We ran PBEsol on VCoGe (P4/nmm) and found that its E_f is -0.08 eV atom⁻¹. We ran PBEsol on HfTi5Fe4Cu2 (I4/mmm) and found that its E_f is -0.29 eV atom⁻¹. When Zr6RuRh (I4/mmm) (-3.6% equibiaxial strain in (001)) is calculated with PBEsol, the density of states N(E) averaged over approximately E_F ± 0.2 eV is 0.939 states/eV per atom, the energy relative to the unstrained structure is 29.68 meV atom⁻¹ and the mean in-plane stress σ_∥ (positive = tensile) is -6.376 GPa. When W2IrCo2Si4 (P3m1) is calculated with HSE06, the theoretical energy band gap is 0.00 eV. When LaCr2AlO6 (R3) is calculated with TASK (remark: not the ground state; doubtful), the electron effective mass is 1.37 m_0. When Cd4Zn2S3Te3 (Cm) (+0.5% equibiaxial strain in (001)) is calculated with r2SCAN, the cell volume per atom is 27.9 Å³/atom. When L12 Ni3Fe (Pm-3m) (+3% equibiaxial strain in (111)) is calculated with HSE06, the density of states N(E) averaged over approximately E_F ± 0.2 eV is 0.161 states/eV per atom, the spin polarisation near the Fermi level is 64.01 %, the largest local magnetic moment (spin contribution) is 3.583 μB, the energy relative to the unstrained structure is 24.48 meV atom⁻¹ and the mean in-plane stress σ_∥ (positive = tensile) is 10.75 GPa. Experiment gives unstrained Ni3Fe (Cu3Au type (L1_2), Pm-3m) an ordered moment of 2.97 μB (for Fe, 298 K, neutron diffraction and magnetization). When Mn3Pt4Ni4 (Immm) is calculated with PBEsol (remark: not the ground state), the lattice parameter a is 2.695 Å, the cell length b is 3.530 Å, the c is 29.39 Å, the ρ_calc is 14.02 g/cm^3, the avg. NN distance r_NN is 2.550 Å and the shortest Mn–neighbor distance in the first coordination shell is 2.532 Å. We ran PET-OMat-S (machine-learned potential) on CdSnSTe (Cm) (4.5 GPa) and found that its cell volume per atom is 24.8 Å³/atom. When Au3BiTe4 (I4/mmm) is calculated with r2SCAN (remark: doubtful), the density of states N(E) averaged over approximately E_F ± 0.2 eV is 0.539 states/eV per atom. When Hf2ZrGeO8 (C2/m) is calculated with GW (G0W0 from HSE06), the theoretical direct gap E_g,dir is 4.663 eV. We ran SevenNet-l3i5 (machine-learned potential) on InCu5Sn2 (Pmm2) (remark: without LO-TO splitting) and found that its highest optical phonon frequency at Γ is 210 cm⁻¹. When 2H-ScCuO2 (P6_3/mmc) (+1.5% axial strain along [0001] at fixed cross-section) is calculated with HSE06, the avg. NN distance r_NN is 1.927 Å, the shortest Cu–neighbor distance in the first coordination shell is 1.859 Å and the longest Cu bond length in the first coordination shell is 1.859 Å. We ran PET-OMat-S (machine-learned potential) on anti-CdCl2-type cesium monoxide (-1.5% equibiaxial strain in (0001)) and found that its cell volume per atom is 35.6 Å³/atom. Experimentally, unstrained Cs2O (R-3m) has a volume of 33.10 Å³/atom (diffraction). When Co7Ge (Fm-3m) is calculated with HSE06 (remark: doubtful: it includes the strain energy of another functional's geometry), the E_f is -0.18 eV atom⁻¹. When AgCu2SbTe4 (I-42m) is calculated with r2SCAN, the cell volume per atom is 29.5 Å³/atom.